DFT results

Y6As2SbBi3 (#12), at 1 GPa
functional: DFT (r2SCAN)
electronic density of states near the Fermi level (within about 0.4 eV): 0.127 states/eV per atom

C2H6N10O2 (P-1), +2% biaxial strain in the (001) plane
functional: r2SCAN+D4
remark: doubtful
orientationally averaged effective hole mass (harmonic average): 5.873 m_e

TlUF6 (#148)
functional: DFT-PBEsol
largest local magnetic moment (spin contribution): 1.067 μB

Mn2C (P63/mmc), on the lattice of Mn2N
functional: DFT-PBEsol
compression modulus: 367 GPa

ordered PbSn2ZnSe0.5S3.5 (#1)
functional: DFT (r2SCAN)
maximum first-shell Zn–neighbour separation r_max: 2.530 Å

Ca4SbBr5 (#12), +3% uniaxial strain along [010]
functional: HLE17
theoretical Eg: 2.1 eV

Ca2YFe3O8 (#123)
functional: DFT (r2SCAN)
volume: 12 Å3/atom

La2C2N4O (#15)
functional: DFT (r2SCAN)
remark: doubtful
orientationally averaged effective hole mass (harmonic average): 1.673 m_e

C2H10N2OTe3W (#14)
functional: MN12-SX
theoretical smallest direct gap: 1.974 eV

ordered Mg0.25Cd0.75Se0.5Te0.5 (#35)
functional: hybrid DFT (HSE06)
energy at which optical absorption first reaches 10 per micrometre: 3.140 eV
optical reflectivity at a wavelength of 589 nm: 22.89 %
n(589 nm): 2.813
n(193 nm): 1.794
193 nm extinction coefficient: 1.665

MnCo2Pt5Ni2 (#10)
functional: SevenNet-0 (machine-learned potential)
G_VRH: 60.85 GPa
Young's modulus (Voigt–Reuss–Hill average): 164.4 GPa
polycrystalline Poisson's ratio ν (Hill average): 0.351
vL (polycrystal): 4.141 km/s
shear sound speed (polycrystalline): 1.983 km/s
elastic Debye temperature θD: 278.3 K

Ti2Co3Ni2Al3 (#99)
functional: DFT (r2SCAN)
magnetic moment: 0.3 μB/atom

NaCl-type cadmium monosulfide, +2.4% biaxial strain in the (111) plane
functional: DFT-PBEsol
volume: 20 Å3/atom
lab value: unstrained CdS (F-43m): volume = 24.81 Å³/atom (diffraction)

hexagonal dilithium peroxide, started as P63/mmc
functional: DFT (r2SCAN)
volume: 8 Å3/atom
lab value: volume = 8.37 Å³/atom (diffraction)

LaGa2 (#191), +2% uniaxial strain along [1-100], other dimensions held
functional: SG4
remark: without LO-TO splitting
highest phonon wavenumber at q = 0 (without LO–TO splitting): 241 cm^-1

C26H34N4 (P-1)
functional: r2SCAN+D3(BJ)
remark: doubtful: the cell isn't fully relaxed
orientationally averaged effective hole mass (harmonic average): 1.784 m_e

Ti4TaC5 (#87)
functional: DFT-PBEsol
electronic density of states near the Fermi level (within about 0.2 eV): 0.225 states/eV per atom

Ti2RuNiBi2 (#122), on the lattice of Ti2RuNiSb2
functional: DFT (r2SCAN)
orientationally averaged effective hole mass (harmonic average): 0.666 m_e

MoPSb (Cmc21), -2.4% biaxial strain in the (100) plane
functional: DFT (r2SCAN)
volume: 17 Å3/atom

stannite-type Cu2HgGeS4, -1% biaxial strain in the (110) plane
functional: MACE-MPA-0+D3(BJ) (machine-learned potential)
strain energy Es: 1.355 meV/atom
average in-plane stress (tensile positive): -1.108 GPa

Ni12MgSi3 (#123)
functional: SevenNet-0 (machine-learned potential)
heat of formation: -0.4 eV per atom

ordered Ta0.5Nb0.5Ir3 (#187), +4.5% biaxial strain in the (0001) plane
functional: TPSS
electronic density of states near the Fermi level (within about 0.2 eV): 0.464 states/eV per atom

Pb4BeS4Te (I4/m)
functional: hybrid DFT (HSE06)
theoretical Eg: 1.1 eV

W3Pb (Pm-3n), +1% biaxial strain in the (111) plane
functional: r2SCAN+rVV10
electronic density of states near the Fermi level (within about 0.2 eV): 0.561 states/eV per atom
strain energy Es: 3.275 meV/atom
average in-plane stress (tensile positive): 3.014 GPa

InAl2Ga2N3As2 (#8)
functional: SevenNet-l3i5 (machine-learned potential)
elastic Debye temperature θD: 358.8 K

Mn2GeSe4 (#121), -0.8% uniaxial strain along [001]
functional: hybrid DFT (HSE06)
theoretical smallest direct gap: 2.391 eV
largest local magnetic moment (spin contribution): 4.338 μB

Fe6Co (R-3m), at 1.5 GPa
functional: DFT-PBEsol
electronic density of states near the Fermi level (within about 0.2 eV): 0.843 states/eV per atom
spin polarization near EF: 34.61 %
largest local magnetic moment (spin contribution): 2.429 μB
magnetocrystalline anisotropy per atom (positive favours an easy axis over an easy plane): 0.004 meV/atom
K_MCA (> 0 for an easy axis): 0.058 MJ/m³
mL (most magnetic element): 0.046 μB

Y3GaO6 (Cmc21), +1% biaxial strain in the (001) plane
functional: DFT (r2SCAN)
strain energy Es: 2.062 meV/atom
average in-plane stress (tensile positive): 2.705 GPa

Pb3Hg2S5 (#160)
functional: DFT (LDA)
remark: doubtful: it includes the strain energy of another functional's geometry
heat of formation: -0.5 eV per atom

Ca3La6BC2Ga3 (#12)
functional: MS1
electronic density of states near the Fermi level (within about 0.4 eV): 0.880 states/eV per atom

Pt7Pb (#225)
functional: DFT (LDA)
theoretical Eg: 0.0 eV

Al8Ge (I4/mmm)
functional: r2SCAN+rVV10
electronic density of states near the Fermi level (within about 0.2 eV): 0.378 states/eV per atom